LDA predicts that HfO2 (P42/nmc) (-0.8% biaxial strain in the (001) plane) has a theoretical smallest direct gap of 4.570 eV. In experiments on unstrained HfO2 (monoclinic, P21/c), the smallest direct gap is 5.61 eV (powder, 300 K, diffuse reflectance).

rev-vdW-DF2 gives Ti2TaMoSe8 (Pmm2) (-2.4% biaxial strain in the (010) plane) a longest distance from Se to its first shell of neighbours of 2.584 Å and a strain normal to the (010) plane of 1.486 %.

PBEsol predicts that Fe1 K1 La1 O6 Ta1 (#216) (remark: doubtful: the cells may be in different spin or electronic states, so their differences needn't come from the stated change) has a formation energy of -2.5 eV/atom.

PBEsol predicts that Ba1 O6 Pb1 Sn2 (#38) ((001) in-plane biaxial strain of +0.5%) has an energy relative to the unstrained cell of 0.615 meV/atom and a mean in-plane stress, positive in tension of 1.446 GPa.

PBEsol gives Ge2 O8 Si1 Sn1 (#1) ((001) in-plane biaxial strain of -1.5%) an energy relative to the unstrained cell of 1.273 meV/atom and a mean in-plane stress, positive in tension of -0.786 GPa.

HSE06@PBE gives InGaN2 (P3m1) (-1.5% uniaxial strain along [1-100]) a theoretical band gap of 1.1 eV. Experiment gives In0.5Ga0.5N (alloy, wurtzite, P63mc) a band gap of 1.75 eV (film, 295 K, optical absorption).

PBE+U gives Mg3EuGe3 (Cmcm) a volume of 23 Å³/atom.

LDA gives C (#166) a lowest optical phonon at the zone centre (negative if imaginary) of 16.51 cm⁻¹.